compound  symmetry  system  measured  theory  volume [Å^3/atom]
GaSb4As5  Cm  -  -  r2SCAN  32.5
BiMnS2Cl  C2/m  +2% biaxial strain in the (001) plane  unstrained BiMnS2Cl (Pnma): volume 22.68 Å³/atom (diffraction)  PBEsol  22.1
W2B  I4/mcm  -  volume 12.26 Å³/atom (diffraction)  r2SCAN  12.3
Co4CaSrAs4  C2/m  -  -  PBEsol  16.5
Y3Ni13B2  P6/mmm  +1.5% biaxial strain in the (0001) plane  -  PBEsol  12.6
AlRuAuCo  Pmmm  at 9 GPa  -  PBEsol  13.0
Ag2LiScCl6  Fm-3m  at 6 GPa  -  PBE  20.7
V5B2Si T2 phase  -  -  volume 11.38 Å³/atom (diffraction)  PBEsol  11.0